Computed values

When Sr2PtAuAl12 (I4/mmm) is calculated with vdW-DF-C09, the formation energy is -0.42 eV per atom.
We ran GGA-PBEsol on Fe3Se4 (C2/m) (-3% uniaxial strain along [100], other dimensions held) and found that its magnetic moment is 0.27 μB per atom. Experimentally, unstrained Fe3Se4 (C2/m) has a saturation moment per atom of 0.1671 μB (powder, experimental value quoted from Tewari 2020).